| formula | symmetry | method | result | experiment |
|---|---|---|---|---|
| La2Rh3InAs4 | P-4m2, #115 | DFT-r2SCAN | mean Bader charge (La) 1.58 e; mean Bader charge (Rh) -0.57 e; mean Bader charge (In) 0.55 e; mean Bader charge (As) -0.50 e | - |
| Fr2MnCl6 | Fm-3m, #225 | r²SCAN+U+rVV10 | energy above hull 0.0 meV/atom; density 4.37 g/cm³; formation energy with spin-orbit coupling -1.669 eV/atom | - |
| Sr4O(SeO3)Se2 | Pm, #6 | DFT-r2SCAN | bulk over shear modulus 2.32; longitudinal sound speed 4.25 km/s; transverse sound speed 2.22 km/s; mean sound speed 2.49 km/s; Debye temperature 264 K; minimum lattice thermal conductivity 0.61 W/(m K) | - |
| La2TiVS6 | P21/c, #14 | DFT-r2SCAN | hole mass (at 11° from the normal to the ab plane) 2.1 m_e; hole mass (across that direction) 4.9 m_e | - |
| Ba3PdZn | P21/m | DFT-r2SCAN | shear modulus 6.5 GPa; Young's modulus 17.2 GPa; Poisson ratio 0.33; density 5.12 g/cm³; hydrostatic bulk modulus 14.6 GPa; universal anisotropy index 1.7 | - |
| Ca3Zn2In2 | Cmmm, #65 | DFT-r2SCAN | states at the Fermi level per eV per atom of its element (Ca 3d) 0.41; states at the Fermi level per eV per atom of its element (Zn 3d) 0.006; states at the Fermi level per eV per atom of its element (In 5s) 0.031; states at the Fermi level per eV per atom of its element (In 5p) 0.57 | - |
| Rb3TlU2Te6 | C2/m, #12 | r²SCAN+rVV10 | electrons per atom (filled shells, U 5f) 2.9; band centre from the valence band top (filled shells, U 5f) -0.61 eV; electrons per atom (filled shells, Te 5s) 1.7; band centre from the valence band top (filled shells, Te 5s) -10.18 eV; electrons per atom (filled shells, Te 5p) 4.6; band centre from the valence band top (filled shells, Te 5p) -1.75 eV | - |
| LaFe4Sb12 | Im-3 | DFT-r2SCAN | calculated band gap with spin-orbit coupling 0.00 eV | band gap = 0 eV (a metal, no gap) |
| LaMnInSe3 | Pnma | r²SCAN+rVV10 | nearest neighbours (Mn–Se) 2.48 Å; nearest neighbours (In–Se) 3.01 Å; nearest neighbours (La–Se) 3.01 Å | - |
| LaRh2Pd3 | Cmmm, #65 | DFT-r2SCAN | width of hyperbolic range 0.00 eV; mean interband ε2 from 800 to 2500 nm 41 | - |
| Mg3[BPO4(OH)3]2·6H2O | P-1 | r²SCAN+rVV10 | electrons per atom (filled shells, O 2p) 5.1; band centre from the valence band top (filled shells, O 2p) -3.12 eV | - |
| Nb2Rh3Ir3 | Pmmm, #47 | DFT-r2SCAN | states at the Fermi level 0.39 per eV per atom | - |
| Sc6MoSb2 | P-62m, #189 | DFT-r2SCAN | permittivity at 633 nm (ε1) -1.7; permittivity at 633 nm (ε2) 19 | - |
| CaYPS | R3m, #160 | r²SCAN shifted to the HSE06 gap | refractive index at long wavelengths 2.73; electronic permittivity 7.47; refractive index at 589 nm 3.35; birefringence at long wavelengths 0.113; birefringence at 589 nm 0.373; onset of direct absorption at 1 per μm 1.98 eV | - |
| Cd2ScTaO6 | P21/c, #14 | DFT-r2SCAN | field gradient Vzz (Ta) 7.56 ×10²¹ V/m²; field gradient's asymmetry (Ta) 0.40; quadrupole coupling size (Ta) 579 MHz; highest NQR line (Ta) 122 MHz | - |
| Ba3AuIn | Fmmm, #69 | DFT-r2SCAN | formation energy -0.57 eV/atom | - |